Computed values

wolframite-type MgWO4 [P2/c] / DFT-r2SCAN (remark: the highest of several in any direction) / ωLO(q → 0): 924 1/cm
orthorhombic alpha-cuprous thiocyanate, on the r2SCAN structure / r²SCANh / calculated minimum direct energy gap: 3.46 eV; vs measured: CuSCN (rhombohedral beta-CuSCN, R3m): smallest direct gap 3.84 eV (film, UV-vis absorption)